r²SCAN gives AlSb (space group F-43m) a theoretical smallest direct gap of 2.073 eV. In the lab, it shows a smallest direct gap of 2.22 eV.
LDA gives SrZn2PAs (space group P3m1) a theoretical smallest direct gap of 0.532 eV.
GLLB-SC gives W4Se7Te (space group P3m1) ((0001)-plane biaxial strain: +3%, cell clamped out of plane) a theoretical smallest direct gap of 0.915 eV.
GLLB-SC gives In3Al5N8 (space group P3m1) (+3% uniaxial strain along [0001]) a theoretical smallest direct gap of 0.931 eV.